How well do first-principles methods describe C16H10CoN12 (C2/m)?

Volume. In the lab it is 11.77 Å³/atom (293 K, diffraction). Calculations give 11.16 Å³/atom with r²SCAN+rVV10.